SevenNet-0 (machine-learned potential) predicts that BaIrCl6 (R-3m) has a formation energy of -1.35 eV per atom.

r2SCAN gives CdIn2SiO6 (R-3, no. 148) a lowest zone-centre optic mode frequency (negative when imaginary) of 101.3 cm⁻¹, an average ε∞ of 4.281 and a direction-averaged n(0) of 2.069.

PBEsol predicts that CaIrGaAl (R3m, no. 160) has a lowest zone-centre optic mode frequency (negative when imaginary) of 122.2 cm⁻¹, an e-ph resistivity at 300 K (I ∥ ab) of 14.70 μΩ-cm, a phonon-limited resistivity along the c axis at 300 K of 213.8 μΩ-cm, an electron-phonon coupling constant λ of 0.372 and an electronic MFP λe (T = 300 K) of 9.346 nm.

PBEsol predicts that Ba2TlInBr5Cl (P1, no. 1) (constrained to the Sr2TlInBr5Cl lattice) has a lowest zone-centre optic mode frequency (negative when imaginary) of 20.60 cm⁻¹, an average ε∞ of 3.853 and a direction-averaged n(0) of 1.963.

PET-OMAD-S (machine-learned potential) predicts that D022 tantalum trialuminide (strained +1.5% in shear between [100] and [001]) has a lowest zone-centre optic mode frequency (negative when imaginary) of 169.2 cm⁻¹.

SevenNet-l3i5 (machine-learned potential) gives Hg3Al3Sb3SO2 (Cm) a lowest zone-centre optic mode frequency (negative when imaginary) of 11.22 cm⁻¹.

BEEF-vdW gives GaSb (gallium antimonide) (R-3m, no. 166) (+2% [0001] uniaxial strain, lateral dimensions fixed) a theoretical E_gap of 0.00 eV. In experiments on unstrained GaSb (zinc blende, F-43m), the band gap is 0.72 eV (300 K, optical absorption).

PBEsol gives Cr2Zn (I4/mmm, no. 139) (remark: not the ground state; doubtful) a ρ of 7.789 g/cm^3, an average nearest-neighbour interatomic distance of 2.422 angstrom, a lattice parameter a of 2.932 angstrom, a unit cell dimension c of 8.401 angstrom and a mean bond length between the Zn site and its 14 nearest neighbours of 2.698 angstrom.

PBEsol gives Sr3Hf2TiPt6 (Cmmm, no. 65) a longitudinal sound speed in the polycrystalline material of 3.546 km/s, an aggregate shear-wave velocity VS of 1.783 km/s and a θD from the mean sound velocity of 217.9 K.

r2SCAN gives PbSiO4 (P2/c, no. 13) a ρ of 7.887 g/cm^3, an average nearest-neighbour interatomic distance of 1.828 angstrom, a lattice parameter a of 4.657 angstrom, a unit-cell edge length b of 5.569 angstrom, a unit cell dimension c of 4.882 angstrom and a lattice parameter β (conventional cell) of 95.55 °.

PET-OMAD-S (machine-learned potential) predicts that Ga2Al2N3As (Cmm2, no. 35) has a bulk modulus of 140 GPa.

PET-OMat-S (machine-learned potential) gives WC-type niobium mononitride (P-6m2, no. 187) (-3% [11-20] uniaxial strain) (remark: without LO-TO splitting) a highest phonon wavenumber at q = 0 (without LO–TO splitting) of 546 cm⁻¹.

HSE06 predicts that Cr2CSn (P6_3/mmc, no. 194) (remark: doubtful) has a C44 of 68.10 GPa, a Poisson's ratio (Hill) of 0.241, a longitudinal sound speed in the polycrystalline material of 5.668 km/s, an aggregate shear-wave velocity VS of 3.309 km/s and a θD from the mean sound velocity of 450.1 K.

HSE06 gives Ba2Rh (P-3m1) a V/N of 44.5 Å3/atom.

LDA+SOC predicts that AlPd3 (Pm-3m, no. 221) has a mean density of states in a window of roughly ±0.2 eV centred on EF of 0.793 states/eV per atom and an average Fermi velocity of 3.480 10⁵ m/s.

LDA gives MgPt2In (Cmcm) a V/N of 16.0 Å3/atom.